tetragonal CsK2CuO2 (space group I4/mmm, No. 139) by r²SCAN => volume per atom 22.4 Å³/atom
B2 NiSi (space group Pm-3m) by PBE => volume per atom 11.4 Å³/atom [experiment: NiSi (Pnma): volume = 12.09 Å³/atom (diffraction)]